First-principles data

Within r2SCAN, SiSr2Zn3 (space group Cm, no. 8) is found to have a mass per unit volume of 4.83 g/cc, a decomposition energy ΔEd (compound minus competing phases) of 57 meV/atom, a cohesion energy of 2.44 eV per atom and a DOS at the Fermi level of 0.45 per eV per atom.
Within r2SCAN+rVV10, a (103)-oriented surface of CdTe2Zn (space group I-42d, no. 122) is found to have a surface formation energy of 0.54 J/m².
K3Mn2O8 (space group R-3m) was studied in r2SCAN+U, where its incompressibility equals 33 GPa.
Within r2SCAN+U, O5Ti2Y (space group Pmn21, no. 31) is found to have a shear modulus of 51 GPa and a Young's modulus of 131 GPa.
MoO3Y (space group Pnma, no. 62) was studied in r2SCANh, where its V/N equals 12.1 Å^3/atom.
InPS4 (space group I-4, no. 82) was studied in an optimally tuned hybrid (PBE-based, with a spin-orbit correction), where its computed Eg^dir − Eg (optimally tuned hybrid) equals 0.11 eV.
GeHf (space group Pnma, no. 62) was studied in r2SCAN, where its magnetic moment equals 0.00 μ_B/atom.
Within r2SCAN, a (10-1)-oriented surface of GaGe2Na5 (space group P21/m, no. 11) is found to have a surface formation energy of 0.35 J/m².
Within G₀W₀@r2SCAN, before the exciton, breyite (CaO3Si) is found to have a computed fundamental gap from G0W0 without electron–hole interaction of 7.98 eV.
Within r2SCAN+rVV10, Se4SnSrZn (space group Ama2, no. 40) is found to have a mass per unit volume of 4.99 g/cc, a decomposition energy ΔEd (compound minus competing phases) of 12 meV/atom and a cohesion energy of 3.65 eV per atom. Experimentally, Se4SnSrZn (orthorhombic) has a density of 5.009 g/cm³ (X-ray density).
Within PBEsol, BCoMo (space group Pnma, no. 62) is found to have a V/N of 10.0 Å^3/atom. When it is measured, the volume is 10.39 Å³/atom (diffraction).
Within r2SCAN+rVV10, a (31-2)-oriented surface of alpha-AgS2Sb (space group C2/c, no. 15) is found to have a surface formation energy of 0.45 J/m².
A (111)-oriented surface of Ba4F6O (space group P42/nmc, no. 137) was studied in r2SCAN, where its surface formation energy equals 0.49 J/m².
Within r2SCAN, Ru4Si3Zn (space group P4/mmm, no. 123) is found to have a V/N of 12.5 Å^3/atom.
The (11-24) surface of delta-AuSn (space group P63/mmc) was studied in r2SCAN, where its surface formation energy equals 0.71 J/m².
fluorite-type AuIn2 was studied in r2SCAN, where its shear modulus equals 23 GPa and its Young's modulus equals 61 GPa.